Simulation summary

When Na3Cu3P2Se8 (P1) is calculated with GGA-PBEsol, the E_f is -0.4 eV atom⁻¹.
When Rb2CuBr3 (Pnma, no. 62) is calculated with GGA-PBEsol, the theoretical largest gap near EF is 1.895 eV and the theoretical occupied-unoccupied gap is 1.895 eV.
We ran HLE16 on K3BAs2 (C2/c) and found that its theoretical lowest direct bandgap is 2.527 eV.
We ran GGA-PBEsol on a Ta-on-Np substitution (Ta_Np) (next to 4 O and 2 S) in Np4SO3 (Pm-3m, no. 221) (25% Ta substitution) (remark: doubtful) and found that its electronic density of states near the Fermi level (within about 0.4 eV) is 1.748 states/eV per atom and its spin polarization near the Fermi level is 67.82 %.
We ran r²SCAN on Rh4Cu2Ag3 (Immm) and found that its optical reflectivity at a wavelength of 589 nm is 68.19 %, its refractive index at a wavelength of 589 nm is 2.836, its optical extinction coefficient at a wavelength of 589 nm is 4.577, its refractive index at a wavelength of 193 nm is 0.905 and its optical extinction coefficient at a wavelength of 193 nm is 1.668.
When a (11-20) slab of Mg2Pb2SnS5 (R3m, no. 160) (5.9 Å thick layer) is calculated with GGA-PBEsol, the theoretical Eg is 0.4 eV.
When SrIn2S4 (strontium thioindate) (I422, no. 97) is calculated with GGA-PBEsol, the atomic volume is 25 Å³/atom. As measured, SrIn2S4 (Fddd) has a volume of 25.66 Å³/atom (diffraction).
We ran r²SCAN on the (11-20) surface of TiCoAl2 (R3m) (4.3 Å film) and found that its mean nearest-neighbour (NN) spacing is 2.405 Å, its slab thickness between the outermost nuclei is 3.164 Å and its minimum nearest-neighbour distance is 2.230 Å.
We ran GAM on a neutral Ta-site vacancy (V_Ta) (site 2 of 2) in TaPt (Pmma, no. 51) (24 atoms per supercell) and found that its electronic density of states near the Fermi level (within about 0.4 eV) is 0.666 states/eV per atom.
We ran HSE on pyrochlore iridate Lu2Ir2O7 (remark: doubtful: the cell isn't fully relaxed) and found that its electronic density of states near the Fermi level (within about 0.4 eV) is 0.326 states/eV per atom.
We ran GGA-PBEsol on the (100) surface of LaInOSe2 (P4/nmm) (6.1 Å film) and found that its conduction band minimum below the vacuum level is 3.5 eV.
When CuPS3 (P42/mnm) is calculated with HSE, the theoretical largest gap near EF is 2.345 eV and the theoretical occupied-unoccupied gap is 2.345 eV. Measurements on CuPS3 (P42/mnm) find a band gap of 2.2 eV (298 K, UV-vis diffuse reflectance).